Calculated properties

compound & symmetry & system & theory & remark & result & measured \\
\hline
Mg$_4$HgCdS$_2$Te$_3$Se & Cm & SL with (m, n) = (1, 1) & DFT-r2SCAN & - & hole effective mass (harmonic mean over directions) 0.322 m_0 & - \\
Ag$_2$KFrTe$_2$ & P-3m1 & - & DFT-PBEsol & - & hole effective mass (harmonic mean over directions) 0.105 m_0; VRH shear modulus G 15.40 GPa; Young's modulus (Voigt–Reuss–Hill average) 38.84 GPa; elastic stiffness constant C$_{11}$ 70.96 GPa; elastic stiffness constant C$_{12}$ 32.02 GPa; elastic stiffness constant C$_{13}$ 11.58 GPa & - \\
Sn$_2$CaS$_3$ & P-3m1 & - & DFT (LDA) & doubtful: the gap is so narrow that the bands may be inverted & hole effective mass (harmonic mean over directions) 0.154 m_0 & - \\
GaScN$_2$ & Pmc2$_1$ & - & DFT-PBEsol & doubtful & hole effective mass (harmonic mean over directions) 3.929 m_0 & - \\
PbFeNbLi & F-43m & - & DFT-PBEsol & - & hole effective mass (harmonic mean over directions) 0.930 m_0 & - \\
Sn$_2$K$_4$Ge$_2$As$_2$SbP & Cm & SL with (m, n) = (1, 1) & DFT-r2SCAN & - & hole effective mass (harmonic mean over directions) 0.411 m_0 & - \\
Sr3MgSe2S2 & P4mm & 4 + 4 superlattice & DFT-r2SCAN & - & hole effective mass (harmonic mean over directions) 0.593 m_0 & - \\
NbScO$_4$ & P2$_1$2$_1$2 & - & mTASK & - & hole effective mass (harmonic mean over directions) 1.781 m_0 & - \\
wurtzite ZnS & P6$_3$mc & - & BLYP+U & - & hole effective mass (harmonic mean over directions) 0.439 m_0; VRH shear modulus G 31.76 GPa; Young's modulus (Voigt–Reuss–Hill average) 80.96 GPa; elastic stiffness constant C$_{11}$ 104.9 GPa; elastic stiffness constant C$_{12}$ 42.37 GPa; elastic stiffness constant C$_{13}$ 30.66 GPa & hole mass = 1.4 m_e (along c, top), shear modulus = 33.3 GPa (single crystal), Young's modulus = 87.3 GPa (single crystal), C11 = 131.2 GPa, C12 = 59 GPa (single crystal, ultrasonic), C13 = 50.9 GPa \\
BiCs$_2$SbS$_4$ & R3m & SL with (m, n) = (2, 2) & DFT-PBEsol & - & hole effective mass (harmonic mean over directions) 2.094 m_0 & - \\
Zn$_2$SeS & P-4m2 & SL with (m, n) = (1, 1) & PBEsol+D3(BJ) & - & hole effective mass (harmonic mean over directions) 0.303 m_0 & - \\
Y$_2$C$_3$N$_6$ & C2/m & - & DFT-r2SCAN & doubtful & hole effective mass (harmonic mean over directions) 1.570 m_0 & - \\